DFT results

1. ordered Ga0.75Al0.25N in Cm: PBEsol calculated E_g (direct) 2.393 eV; vs experiment: Ga0.75Al0.25N (alloy, P63mc): band gap = 3.95 eV (film, 106 nm, 300 K, spectroscopic ellipsometry)
2. NbK3O8 in I-42m, biaxially strained by +3.6% in the (100) plane: PBE0@PBE calculated E_g (direct) 6.005 eV
3. SnSe2, sheet: HSEsol calculated E_g (direct) 1.736 eV
4. zinc-blende GaAs in F-43m, -3% uniaxial strain along [001]: PBE (remark: doubtful: the gap is so narrow that the bands may be crossed or inverted) calculated E_g (direct) 0.070 eV; vs experiment: unstrained GaAs (zincblende, F-43m): band gap = 1.42 eV (300 K, spectroscopic ellipsometry)